Computed values

With WC, we obtain for half-Heusler PdTiGe (+1.5% biaxial strain in the (110) plane, other dimensions held) a calculated electronic band gap of 0.59 eV.
With r2SCAN0, we obtain for orthorhombic Au2BaSiSe4 (I222) a calculated electronic band gap of 2.45 eV.
Calculations on AlSb (P42/mnm) (-0.5% uniaxial strain along [110]) with DFT-LDA yield a calculated electronic band gap of 0.71 eV. In the lab, unstrained AlSb (zincblende, F-43m) shows a band gap of 1.6 eV (0 K).
With B3PW91, we obtain for Pb2GeSiO8 (C2/m) a calculated electronic band gap of 1.60 eV.
With evGW@r2SCAN, we obtain for wurtzite-derived Mg2SbN3 a calculated electronic band gap of 3.17 eV.
With HSE06 hybrid DFT, we obtain for orthorhombic tantalum phosphide (TaP) (Cmcm) a calculated electronic band gap of 0.00 eV. As measured, TaP (I41md) has a band gap of 0 eV (metallic, no gap).
Calculations on monoclinic Sb2AsS2 (C2/m) (at 1 GPa) with HSE06+D3(BJ) yield a calculated electronic band gap of 0.26 eV.
With HSE06 hybrid DFT, we obtain for tetragonal Sc-Zr-Cu compound Sc3ZrCu2 (P4/mmm) (+2.4% biaxial strain in the (001) plane, other dimensions held) a calculated electronic band gap of 0.00 eV.